Simulation summary

According to PET-MAD-S 1.6+D3(BJ) (machine-learned potential), LaCsNF in R3m has a volume of 22.2 Å³/atom.
According to PBE, chalcopyrite CuGaSe2 in I-42d has a volume of 22.8 Å³/atom. Measurements on it find a volume of 21.76 Å³/atom (293 K, diffraction).